Computed values

MS2 run on KCu4AsS4 [P21] finished: lattice constant a = 6.482 Å, lattice constant b = 6.327 Å, lattice constant c = 9.570 Å, cell angle β = 103.14 degrees
rVV10 run on orthorhombic Ba₃Gd₂P₄S₁₆ [#60] finished: lattice constant a = 19.248 Å, lattice constant b = 10.334 Å, lattice constant c = 12.744 Å [measured: a = 19.127, b = 10.28, c = 12.648 Å (293 K, diffraction, on the paper's own axes)]
HSE run on A15 AuNb₃ finished: lattice constant a = 5.207 Å [measured: a = 5.203 Å]
GGA-PBE run on marcasite CrSb₂ finished: lattice constant a = 6.040 Å, lattice constant b = 6.907 Å, lattice constant c = 3.315 Å [measured: a = 6.028, b = 6.874, c = 3.272 Å (powder, on the paper's own axes)]
r²SCAN run on fluorapatite (Ca₅FO₁₂P₃) finished: lattice constant a = 9.365 Å, lattice constant c = 6.869 Å [measured: a = 9.368, c = 6.884 Å (hexagonal)]
vdW-DF-cx run on cubic BN finished: lattice constant a = 3.620 Å [measured: a = 3.615 Å (zinc blende, high-pressure form)]
revPBE+D3 run on orthorhombic Cl₂Yb [#61] finished: lattice constant a = 6.617 Å, lattice constant b = 12.842 Å, lattice constant c = 6.919 Å [measured: a = 6.7, b = 13.18, c = 6.96 Å (diffraction, on the paper's own axes)]
optB86b-vdW run on monoclinic S₃Zr [#11] finished: lattice constant a = 5.134 Å, lattice constant b = 3.623 Å, lattice constant c = 8.994 Å, cell angle β = 97.17 degrees [measured: a = 5.134, b = 3.636, c = 9.003 Å (powder XRD, on the paper's own axes)]
SCAN run on rutile CrO₂ [#136] finished: lattice constant a = 4.398 Å, lattice constant c = 2.909 Å [measured: a = 4.41 Å]
r2SCAN0 run on Pt5Se4 [P21/c] finished: lattice constant a = 6.578 Å, lattice constant b = 4.601 Å, lattice constant c = 11.131 Å, cell angle β = 101.89 degrees [measured: a = 6.584, b = 4.602, c = 11.1 Å (single crystal, X-ray diffraction, on the paper's own axes)]
vdW-DF-cx run on trigonal Bi₂Mg₃ finished: lattice constant a = 4.672 Å, lattice constant c = 7.377 Å [measured: a = 4.654, c = 7.388 Å (synchrotron powder XRD)]
BEEF-vdW run on tetragonal EuGe₃Ir [#107] finished: lattice constant a = 4.491 Å, lattice constant c = 10.165 Å [measured: a = 4.43, c = 10.041 Å (tetragonal BaNiSn3-type, powder XRD)]
HSEsol run on AlF₆LiSr (LiSAF) finished: lattice constant a = 5.040 Å, lattice constant c = 10.200 Å [measured: a = 5.084, c = 10.21 Å (LiCaAlF6 type)]
DFT-LDA run on tetragonal BaCuNd₂O₅ [#127] finished: lattice constant a = 6.607 Å, lattice constant c = 5.723 Å [measured: a = 6.703, c = 5.819 Å (diffraction)]
GGA-PBEsol run on α-Mg₂O₄Si finished: lattice constant a = 10.206 Å, lattice constant b = 5.987 Å, lattice constant c = 4.763 Å [measured: a = 10.196 Å (298 K, powder XRD, on the paper's own axes)]
revPBE run on hexagonal Al₃Pd₂Sm [#191] finished: lattice constant a = 5.478 Å, lattice constant c = 4.254 Å [measured: a = 5.413, c = 4.2 Å (diffraction)]
revPBE+D3 run on tetradymite-type Sb₂SeTe₂ finished: lattice constant a = 4.155 Å, lattice constant c = 29.018 Å [measured: a = 4.178, c = 29.896 Å (rhombohedral tetradymite, 300 K, hexagonal setting, powder XRD)]
r²SCAN run on trigonal Bi₄GeTe₇ [#164] finished: lattice constant a = 4.382 Å, lattice constant c = 25.110 Å [measured: a = 4.348, c = 23.92 Å]
HSE run on monoclinic Re₄Si₇ [#8] finished: lattice constant a = 23.096 Å, lattice constant b = 3.127 Å, lattice constant c = 8.272 Å, cell angle β = 92.85 degrees
RPBE run on tetragonal MoSi₂ finished: lattice constant a = 3.231 Å, lattice constant c = 7.904 Å [measured: a = 3.2, c = 7.86 Å (C11b)]
GGA-PBEsol run on orthorhombic S₃Th₂ [#62] finished: lattice constant a = 10.787 Å, lattice constant b = 3.899 Å, lattice constant c = 10.670 Å [measured: a = 10.99, b = 3.96, c = 10.85 Å (diffraction, on the paper's own axes)]
HSE run on β-NaFeO2-type GeN₂Zn finished: lattice constant a = 5.452 Å, lattice constant b = 6.437 Å, lattice constant c = 5.184 Å [measured: a = 5.467, b = 6.446, c = 5.191 Å (powder XRD, on the paper's own axes)]
r2SCAN+D4 run on tetragonal Mn₂Sb [#129] finished: lattice constant a = 4.113 Å, lattice constant c = 6.532 Å [measured: a = 4.078, c = 6.557 Å (Cu2Sb type)]
revTPSS run on orthorhombic BiPS₄ [#73] finished: lattice constant a = 11.090 Å, lattice constant b = 10.752 Å, lattice constant c = 19.493 Å [measured: a = 10.601, b = 11.112, c = 19.661 Å (diffraction, on the paper's own axes)]
GGA-PBE run on brucite H₂MgO₂ [#164] finished: lattice constant a = 3.191 Å, lattice constant c = 4.832 Å [measured: a = 3.143, c = 4.766 Å]
r2SCAN0 run on eta-carbide-type Ni₂OTi₄ finished: lattice constant a = 11.258 Å [measured: a = 11.328 Å (X-ray and neutron powder diffraction)]
GGA-PBE run on monoclinic Eu₂O₁₂W₃ [#15] finished: lattice constant a = 7.809 Å, lattice constant b = 11.651 Å, lattice constant c = 11.643 Å, cell angle β = 109.83 degrees
DFT-LDA run on orthorhombic FeO₃Tm [#62] finished: lattice constant a = 5.419 Å, lattice constant b = 7.137 Å, lattice constant c = 4.917 Å [measured: a = 5.576, b = 7.584, c = 5.251 Å (diffraction, on the paper's own axes)]
PBE0 run on tetragonal Ag₅CsTe₃ [#136] finished: lattice constant a = 14.874 Å, lattice constant c = 4.639 Å [measured: a = 14.67, c = 4.6 Å]
HSE06+D3 run on fcc Ag finished: lattice constant a = 4.040 Å [measured: a = 4.08 Å (photographic X-ray diffraction)]
r2SCAN+D3 run on Ba4Cu3Ge20 [Pm-3n] finished: lattice constant a = 10.624 Å [measured: a = 10.676 Å (diffraction)]
MS2 run on α-AlH₃ finished: lattice constant a = 4.393 Å, lattice constant c = 11.723 Å [measured: a = 4.449, c = 11.804 Å (α)]